## Ba1 Bi1 Li1 (P-62m)
PBE+D3 results
V/N: 34.0 Å^3/atom

## Ga1 N2 Sc1 (P3m1)
SevenNet-l3i5 (machine-learned potential) results
elastic stiffness c44: 42.60 GPa
polycrystalline Poisson's ratio ν (Hill average): 0.350
polycrystalline longitudinal sound velocity: 6.958 km s⁻¹
shear sound speed (polycrystalline): 3.345 km s⁻¹
θD from elastic constants: 473.6 K

## SrCaPI (Pmm2), at 4.5 GPa
GW (G0W0 from PBEsol) results
calculated minimum direct energy gap: 2.101 eV

## Br3 In1 Mn1 (R3m)
LAK results
remark: not the ground state
largest on-site spin moment: 4.534 μB

## Al1 In2 O6 Sc1 (R3), biaxial ε∥ = +2.4%, (10-10) plane
PBEsol results
remark: doubtful
hole eff. mass (directional harmonic avg.): 2.663 m0

## ScAl2GaO6 (R3)
PBEsol results
elastic stiffness c33: 342.2 GPa
elastic stiffness c44: 96.06 GPa
polycrystalline Poisson's ratio ν (Hill average): 0.291
polycrystalline longitudinal sound velocity: 8.766 km s⁻¹
shear sound speed (polycrystalline): 4.761 km s⁻¹
θD from elastic constants: 744.5 K

## Ge7 Si1 (P3m1), -2.25% strain along [11-20], no Poisson relaxation
PBEsol results
E(ε) − E(0): 5.506 meV atom⁻¹
stress along the uniaxial loading direction (positive for tension): -3.451 GPa

## Ag5 Sn2 Zr1 (Pmm2), biaxial ε∥ = -2%, (100) plane
PBEsol results
V/N: 18.4 Å^3/atom

## Ni1 Rh1 Ru2 (P3m1)
PBE results
remark: without LO-TO splitting
maximum zone-center phonon frequency (no LO-TO splitting): 266 1/cm

## Al1 Ga3 O6 (Cm), biaxial ε∥ = -1%, (010) plane
TPSS results
remark: doubtful
hole eff. mass (directional harmonic avg.): 3.089 m0

## Al10 Co1 Ta1 (R-3)
WC results
mean density of states in a window of roughly ±0.4 eV centred on EF: 0.352 states/eV per atom

## Cd4 Mn1 S5 (R3m), biaxial ε∥ = -1%, (0001) plane
PET-OMat-S (machine-learned potential) results
V/N: 25.0 Å^3/atom

## C3 Hf1 V4 (P6_3/mmc), at 2.5 gigapascals
PET-MAD-S 1.6 (machine-learned potential) results
V/N: 11.1 Å^3/atom

## As6 Bi1 Ni8 Sb1 (Fmm2), uniaxial strain ∥ [001]: -3%
PBE results
mean density of states in a window of roughly ±0.4 eV centred on EF: 0.593 states/eV per atom
E(ε) − E(0): 4.562 meV atom⁻¹
stress along the uniaxial loading direction (positive for tension): -3.055 GPa

## rock-salt VN
LDA results
mean density of states in a window of roughly ±0.2 eV centred on EF: 0.826 states/eV per atom

## AlNi (R-3m), +3% biaxial strain in the (0001) plane
PBEsol results
V/N: 12.7 Å^3/atom
observed: unstrained AlNi (Pm-3m): volume = 11.96 Å³/atom (diffraction)

## Ge7 Si6 Sn1 (R3), biaxial ε∥ = +0.8%, (0001) plane
PBE0@PBE results
calculated energy gap: 1.67 eV

## Bi1 Sb1 Se1 Te2, 2D sheet
TPSS results
remark: doubtful
CBM depth below vacuum: 4.46 eV

## La1 Mn2 Na1 O6 (P4/mmm), +1.6% strain along [110], no Poisson relaxation
MACE-MPA-0 (machine-learned potential) results
remark: not the ground state
E(ε) − E(0): 2.321 meV atom⁻¹
stress along the uniaxial loading direction (positive for tension): 3.963 GPa

## Ge1 N8 Si5 (I-4), biaxial ε∥ = -0.8%, (001) plane
PBE results
a: 6.484 angstrom
lattice constant c: 6.641 angstrom
theoretical density: 3.868 g/cm3
average nearest-neighbor distance ⟨dNN⟩: 1.753 angstrom
minimum distance from N to its nearest neighbors: 1.735 angstrom
longest N bond length in the first coordination shell: 1.843 angstrom

## 15R-SiC, +1% (0001) biaxial strain, out-of-plane dimension fixed
PBEsol results
me*: 0.34 m0
observed: unstrained SiC (15R, R3m): electron mass = 1 m_e

## Re1 S8 W3 (Pmm2)
LDA results
calculated energy gap: 0.00 eV

## enargite-type Cu3PSe4, biaxial ε∥ = +0.5%, (100) plane
r²SCAN results
longest Se bond length in the first coordination shell: 2.435 angstrom
strain along the (100) plane normal: -0.395 %

## hcp Zr, uniaxial strain ∥ [11-20]: +1%
PBE results
V/N: 23.5 Å^3/atom
observed: unstrained Zr (P63/mmc): volume = 23.28 Å³/atom (diffraction)

## Ca1 O6 Ru2 Zr1 (R32), at 5 gigapascals
r²SCAN results
mean density of states in a window of roughly ±0.2 eV centred on EF: 0.369 states/eV per atom
spin polarization near EF: -98.51 %
largest on-site spin moment: 0.778 μB

## Al16 Co7 Zr6 (Fm-3m), uniaxial strain ∥ [001]: +1%
PBEsol results
theoretical density: 5.434 g/cm3
average nearest-neighbor distance ⟨dNN⟩: 2.513 angstrom
minimum distance from Zr to its nearest neighbors: 2.803 angstrom
longest Zr bond length in the first coordination shell: 3.324 angstrom
average Poisson strain: -0.489 %

## Nb1 Re1 S4 (P-6m2)
PBE+D3(BJ) results
theoretical density: 6.357 g/cm3
average nearest-neighbor distance ⟨dNN⟩: 2.425 angstrom
a: 3.255 angstrom
lattice constant c: 11.59 angstrom
average Nb-site bond length (6 nearest neighbors): 2.455 angstrom

## Al1 Ga1 In2 Se6 (P-6m2), at 1.5 gigapascals
HSE03 results
remark: doubtful: the step to a band edge, which was taken from another method's bands, may not hold here
calculated energy gap: 0.00 eV

## Rb2MoCl6 (Fm-3m)
PBE results
a: 10.27 angstrom
theoretical density: 2.943 g/cm3
average nearest-neighbor distance ⟨dNN⟩: 2.672 angstrom
observed: a = 9.99 Å (K2PtCl6 type, X-ray powder diffraction)

## δ′-NbN (P63/mmc)
PBE results
minimum optical phonon frequency ω_min at the Γ point (imaginary modes negative): 166.8 1/cm

## CaCu5-type LaNi5 (P6/mmm), -1.6% biaxial strain in the (0001) plane
PBE results
mean density of states in a window of roughly ±0.2 eV centred on EF: 0.946 states/eV per atom
spin polarization near EF: -29.96 %
largest on-site spin moment: 0.320 μB

## Hg2SeTe (P4/mmm)
r²SCAN results
calculated energy gap: 0.00 eV